We ran r²SCAN+SOC on HfNbV2C4 (space group Cmmm) and found that its atomic volume is 10.5 Å3/atom.
When Hf4Ta2Nb2SiGe3 (space group C2) is calculated with HSE06, the atomic volume is 18.1 Å3/atom.
We ran TM on Os2O5 (space group C2/m) and found that its atomic volume is 13.0 Å3/atom.
We ran LDA on cubic perovskite KTaO3 and found that its atomic volume is 12.4 Å3/atom. As measured, it has a volume of 12.69 Å³/atom (298 K, diffraction).
We ran PBE0 on Al3BAs4 (space group R3m) and found that its atomic volume is 20.5 Å3/atom.
We ran PBEsol on Ag2CuAl3 (space group Pm) and found that its atomic volume is 15.3 Å3/atom.
We ran PBEsol on L12 Ni3Al (uniaxial [001] strain of +1%) and found that its atomic volume is 10.9 Å3/atom.
We ran LDA on Ga2AlNAs2 (space group Cm) and found that its atomic volume is 17.9 Å3/atom.
When rock-salt NaF (space group Fm-3m) is calculated with r2SCAN, the atomic volume is 12.1 Å3/atom. Measurements on NaF (Fm-3m) find a volume of 12.49 Å³/atom (341 K, diffraction).
We ran PET-OMAD-S (machine-learned potential) on InBiO4 (space group P2/c) (biaxial ε_∥ = +3%, (001) plane) and found that its atomic volume is 13.5 Å3/atom.
We ran mBEEF on ScIrGa (space group P-6m2) and found that its atomic volume is 16.5 Å3/atom.
We ran MACE-MPA-0 (machine-learned potential) on Mg2Pb3S3Se2 (space group R-3m) (biaxial ε_∥ = -2%, (10-10) plane) and found that its atomic volume is 24.1 Å3/atom.
When ordered NaBr0.5Cl0.5 (space group P4/mmm) is calculated with LDA, the atomic volume is 22.5 Å3/atom.
We ran r²SCAN+rVV10 on Ba4Zr3PbO12 (space group Im-3m) (uniaxial [111] strain of +0.8%) and found that its atomic volume is 15.0 Å3/atom.
We ran MACE-MPA-0 (machine-learned potential) on In2B3As4Sb (space group Cm) and found that its atomic volume is 19.9 Å3/atom.
When HfMn2O6 (space group P-31m) is calculated with r²SCAN+rVV10 (remark: not the ground state), the atomic volume is 10.2 Å3/atom.